DFT (PBEsol) gives CoPd (P-6m2) (under uniaxial strain of -1.5% in the [0001] direction) a density of states N(E) averaged over approximately E<sub>F</sub> ± 0.2 eV of 1.019 states/eV per atom, a ⟨v<sub>F</sub>⟩ of 3.319 10⁵ m/s, a DOS spin polarization near E<sub>F</sub> of -73.60 %, a maximum local spin moment of 1.913 μB, an energy difference ΔE with respect to the unstrained lattice of 2.888 meV/atom and an axial stress under uniaxial loading (tensile positive) of -4.847 GPa. Experimentally, unstrained CoPd (alloy, Fm-3m) has an ordered moment of 2 μB (for Co, neutron diffuse scattering). r2SCAN meta-GGA predicts that WP (P-6m2) (P = 10 GPa) has a density of states N(E) averaged over approximately E<sub>F</sub> ± 0.2 eV of 0.356 states/eV per atom and a ⟨v<sub>F</sub>⟩ of 7.108 10⁵ m/s. DFT (PBEsol) predicts that Tl3CeF6 (Fm-3m, No. 225) (under 2 GPa) (remark: doubtful) has a density of states N(E) averaged over approximately E<sub>F</sub> ± 0.2 eV of 0.470 states/eV per atom and a DOS spin polarization near E<sub>F</sub> of 61.40 %. r2SCAN meta-GGA gives MoP (P-6m2) (-3% biaxial strain parallel to (10-10)) a density of states N(E) averaged over approximately E<sub>F</sub> ± 0.2 eV of 0.386 states/eV per atom, a ⟨v<sub>F</sub>⟩ of 6.251 10⁵ m/s, an energy difference ΔE with respect to the unstrained lattice of 41.49 meV/atom and an average in-plane stress (tensile positive) of -15.65 GPa. DFT (PBEsol) gives SnVGe<sub>2</sub> (P-4m2) (using the SnSiGe<sub>2</sub> cell parameters) a density of states N(E) averaged over approximately E<sub>F</sub> ± 0.2 eV of 0.727 states/eV per atom, a ⟨v<sub>F</sub>⟩ of 2.438 10⁵ m/s, a DOS spin polarization near E<sub>F</sub> of 71.12 % and a maximum local spin moment of 0.888 μB. DFT (PBE) gives BiSbSeTe<sub>2</sub> (Imm2) (under uniaxial strain of +1.5% in the [100] direction) a density of states N(E) averaged over approximately E<sub>F</sub> ± 0.2 eV of 0.642 states/eV per atom, an energy difference ΔE with respect to the unstrained lattice of 0.089 meV/atom and an axial stress under uniaxial loading (tensile positive) of 0.223 GPa. DFT-LDA gives Al<sub>2</sub>NAs (Pmn2<sub>1</sub>) (under uniaxial strain of -1% in the [100] direction) a density of states N(E) averaged over approximately E<sub>F</sub> ± 0.2 eV of 0.094 states/eV per atom, an energy difference ΔE with respect to the unstrained lattice of 0.793 meV/atom and an axial stress under uniaxial loading (tensile positive) of -1.441 GPa. r2SCAN meta-GGA predicts that CaHfMn<sub>4</sub>Si<sub>4</sub> (C2/m) has a density of states N(E) averaged over approximately E<sub>F</sub> ± 0.2 eV of 0.494 states/eV per atom, a DOS spin polarization near E<sub>F</sub> of -21.97 % and a maximum local spin moment of 2.410 μB. MS2 predicts that MoReSe<sub>4</sub> (P-6m2) has a density of states N(E) averaged over approximately E<sub>F</sub> ± 0.2 eV of 0.545 states/eV per atom. AM05 gives Hf2NbC2N (P3m1) a density of states N(E) averaged over approximately E<sub>F</sub> ± 0.2 eV of 0.265 states/eV per atom. DFT (PBE) predicts that VNbC<sub>2</sub> (P-6m2) (P = 10 GPa) has a density of states N(E) averaged over approximately E<sub>F</sub> ± 0.2 eV of 0.763 states/eV per atom, a ⟨v<sub>F</sub>⟩ of 2.962 10⁵ m/s, a DOS spin polarization near E<sub>F</sub> of 2.84 % and a maximum local spin moment of 0.464 μB. r2SCAN meta-GGA gives ordered Zr<sub>0.25</sub>Ti<sub>0.75</sub>Si<sub>0.75</sub>Ge<sub>0.25</sub> (Pm) (+3.6% biaxial strain parallel to (001)) a density of states N(E) averaged over approximately E<sub>F</sub> ± 0.2 eV of 0.376 states/eV per atom, an energy difference ΔE with respect to the unstrained lattice of 32.51 meV/atom and an average in-plane stress (tensile positive) of 8.913 GPa. MS2 gives Li<sub>2</sub>AuGa (F-43m) a density of states N(E) averaged over approximately E<sub>F</sub> ± 0.2 eV of 0.289 states/eV per atom and a ⟨v<sub>F</sub>⟩ of 10.58 10⁵ m/s. SCAN predicts that fcc Sn has a density of states N(E) averaged over approximately E<sub>F</sub> ± 0.2 eV of 0.489 states/eV per atom, a ⟨v<sub>F</sub>⟩ of 16.01 10⁵ m/s, an elastic stiffness coefficient c<sub>11</sub> of 43.64 GPa, an elastic stiffness coefficient c<sub>12</sub> of 54.32 GPa and an elastic stiffness coefficient c<sub>44</sub> of 10.98 GPa. r2SCAN meta-GGA gives TaMoRhCo (Pmmm) (P = 7.5 GPa) a density of states N(E) averaged over approximately E<sub>F</sub> ± 0.2 eV of 0.797 states/eV per atom and a ⟨v<sub>F</sub>⟩ of 5.119 10⁵ m/s. DFT-LDA predicts that ordered Hf<sub>0.25</sub>Zr<sub>0.25</sub>Ti<sub>0.5</sub>Si (Pmmm) (P = 12 GPa) has a density of states N(E) averaged over approximately E<sub>F</sub> ± 0.2 eV of 0.491 states/eV per atom. DFT (PBE) gives Co2PtPd (Cmmm) (-2% uniaxial strain along [001]) a density of states N(E) averaged over approximately E<sub>F</sub> ± 0.2 eV of 1.139 states/eV per atom, a ⟨v<sub>F</sub>⟩ of 3.277 10⁵ m/s, a DOS spin polarization near E<sub>F</sub> of -68.25 %, a maximum local spin moment of 1.899 μB and an axial stress under uniaxial loading (tensile positive) of -6.792 GPa. DFT (PBE) gives RuCoSnAl (P4mm) (using the RuCoGaAl cell parameters) a density of states N(E) averaged over approximately E<sub>F</sub> ± 0.2 eV of 0.389 states/eV per atom, a ⟨v<sub>F</sub>⟩ of 3.645 10⁵ m/s, a DOS spin polarization near E<sub>F</sub> of -4.96 % and a maximum local spin moment of 0.251 μB. PW91 predicts that L21 TmAg2In has a density of states N(E) averaged over approximately E<sub>F</sub> ± 0.2 eV of 3.410 states/eV per atom, a ⟨v<sub>F</sub>⟩ of 1.029 10⁵ m/s, a DOS spin polarization near E<sub>F</sub> of -86.37 % and a maximum local spin moment of 1.326 μB. DFT (PBE) gives ordered NaGe<sub>0.5</sub>Sn<sub>0.5</sub>O<sub>2</sub> (P-6m2) a density of states N(E) averaged over approximately E<sub>F</sub> ± 0.2 eV of 0.035 states/eV per atom. optB86b-vdW gives MnPtGa (P6<sub>3</sub>/mmc) (-2.4% biaxial strain parallel to (0001)) a density of states N(E) averaged over approximately E<sub>F</sub> ± 0.2 eV of 0.636 states/eV per atom, a DOS spin polarization near E<sub>F</sub> of -35.19 %, a maximum local spin moment of 3.283 μB, an energy difference ΔE with respect to the unstrained lattice of 20.83 meV/atom and an average in-plane stress (tensile positive) of -9.733 GPa. DFT (PBE) predicts that Ge-IV has a density of states N(E) averaged over approximately E<sub>F</sub> ± 0.2 eV of 0.189 states/eV per atom and a structural energy difference relative to the P43212 form of -2.83 meV/atom. DFT (PBE) predicts that Pb2HfNbO6 (P4/mmm, No. 123) (uniaxial strain ε = -1% along [100]) has a density of states N(E) averaged over approximately E<sub>F</sub> ± 0.2 eV of 0.381 states/eV per atom, an energy difference ΔE with respect to the unstrained lattice of 1.155 meV/atom and an axial stress under uniaxial loading (tensile positive) of -2.921 GPa. DFT (PBE) predicts that LiCuF<sub>2</sub> (P4/mmm) (remark: doubtful) has a density of states N(E) averaged over approximately E<sub>F</sub> ± 0.2 eV of 0.162 states/eV per atom.